Calculated properties

When Sc4RhAu2Ga (space group R-3m) is calculated with DFT-HSE06, the B$_0$ is 111 GPa. We ran MACE-MPA-0 (machine-learned potential) on Fe$_3$Pb (space group P4mm, tetragonal) (remark: not the ground state; doubtful) and found that its B$_0$ is 137 GPa. When Pt7Ni5 (space group Pmm2) is calculated with MEAM (force field), the B$_0$ is 236 GPa. When Mg$_3$Se$_2$Sn$_2$Te$_3$ (space group C2/m, monoclinic) is calculated with DFT-PBEsol, the B$_0$ is 50 GPa. We ran MACE-MPA-0 (machine-learned potential) on Zr4ZnCdC (space group P-1) and found that its B$_0$ is 96 GPa. When Cd$_2$CuScTe$_4$ (space group I$\bar{4}$2m, tetragonal) (in the unit cell of CuCd$_2$GaTe$_4$) is calculated with PET-MAD-S 1.6 (machine-learned potential), the B$_0$ is 55 GPa. We ran DFT-r2SCAN on BiIn$_2$S (space group R$\bar{3}$m, rhombohedral) and found that its B$_0$ is 54 GPa. We ran PET-OMat-S (machine-learned potential) on Pd$_3$V$_2$Zn (space group P4/mmm, tetragonal) and found that its B$_0$ is 172 GPa. When GaRu$_4$Y$_4$ (space group C2/m, monoclinic) is calculated with SevenNet-0 (machine-learned potential), the B$_0$ is 103 GPa. We ran DFT-r2SCAN on Nb$_6$Ti$_2$Zr (space group C2/m, monoclinic) and found that its B$_0$ is 144 GPa. When ordered Li$_3$As$_{0.5}$P$_{0.5}$ (space group P$\bar{6}$m2, hexagonal) is calculated with DFT-r2SCAN, the B$_0$ is 38 GPa. When Ne (neon) (space group Fm$\bar{3}$m, cubic) is calculated with DFT (LDA), the B$_0$ is 9 GPa. As measured, Ne (fcc, Fm-3m) has a bulk modulus of 1.09 GPa (low temperature). We ran DFT-r2SCAN on ordered SbGaS$_{2.5}$Se$_{0.5}$ (space group C2, monoclinic) and found that its B$_0$ is 23 GPa. We ran DFT-r2SCAN on AgAlY (space group P$\bar{6}$2m, hexagonal) and found that its B$_0$ is 84 GPa. When HgSnGePAs (space group Pm) is calculated with DFT-PBEsol, the B$_0$ is 48 GPa. When GaMn$_4$Zn (space group Cmmm, orthorhombic) is calculated with SevenNet-l3i5 (machine-learned potential), the B$_0$ is 136 GPa. We ran DFT-HSE06 on Ag$_2$Se (silver(I) selenide) (space group Cmcm, orthorhombic) and found that its B$_0$ is 22 GPa. When Mg$_5$SSe$_5$Zn (space group R3, rhombohedral) is calculated with DFT (LDA), the B$_0$ is 56 GPa. When ST12 elemental silicon is calculated with GFN1-xTB (tight binding), the B$_0$ is 65 GPa. As measured, Si (diamond, Fd-3m) has a bulk modulus of 97.88 GPa. We ran rev-vdW-DF2 on ZrMo$_2$O$_8$ (zirconium(IV) molybdate) (space group P$\bar{3}$m1, trigonal) (remark: doubtful: the cell is unstable against strain in DFT) and found that its B$_0$ is 31 GPa. Measurements on ZrMo2O8 (ε) find a bulk modulus of 74 GPa. We ran PET-MAD-S 1.6 (machine-learned potential) on AuCdKTe$_2$ (space group P2/c, monoclinic) and found that its B$_0$ is 17 GPa. When Mo$_7$Ru (space group Im$\bar{3}$m, cubic) (in the unit cell of V$_7$Ru) is calculated with DFT-PBEsol, the B$_0$ is 523 GPa. We ran DFT-HSE06 on ZrNiAuSi2 (space group I-4m2) and found that its B$_0$ is 170 GPa. We ran PET-MAD-S 1.6 (machine-learned potential) on AgCaSn$_2$ (space group P4/nmm, tetragonal) (in the unit cell of CaAgBi$_2$) and found that its B$_0$ is 30 GPa. When In$_2$Pd$_6$SbSn (space group P$\bar{6}$m2, hexagonal) is calculated with PET-OMat-S (machine-learned potential), the B$_0$ is 111 GPa. When Cu$_9$Mn$_2$Sb (space group P4/mmm, tetragonal) is calculated with SevenNet-0 (machine-learned potential), the B$_0$ is 99 GPa. We ran SevenNet-0 (machine-learned potential) on CoOs$_3$V$_4$ (space group P4/mmm, tetragonal) and found that its B$_0$ is 267 GPa. When Al$_5$Cu$_2$Ni$_2$Rh (space group P4mm, tetragonal) is calculated with DFT-PBEsol, the B$_0$ is 162 GPa. We ran PET-OMat-S (machine-learned potential) on Cr3Te4 (space group R-3) (on the lattice of Mo3Te4) and found that its B$_0$ is 17 GPa. Experiment gives Cr3Te4 (C2/m) a bulk modulus of 43 GPa (powder, synchrotron XRD in diamond anvil cell to 30 GPa). We ran PET-OMat-S (machine-learned potential) on Al$_5$NiTiW (space group P2, monoclinic) and found that its B$_0$ is 132 GPa. We ran PET-OMat-S (machine-learned potential) on ordered Cd$_{0.625}$Hg$_{0.375}$S$_{0.875}$Te$_{0.125}$ (space group Cm, monoclinic) and found that its B$_0$ is 49 GPa. When Al$_2$C$_3$W$_5$ (space group R$\bar{3}$m, rhombohedral) is calculated with PET-OMat-S (machine-learned potential), the B$_0$ is 216 GPa.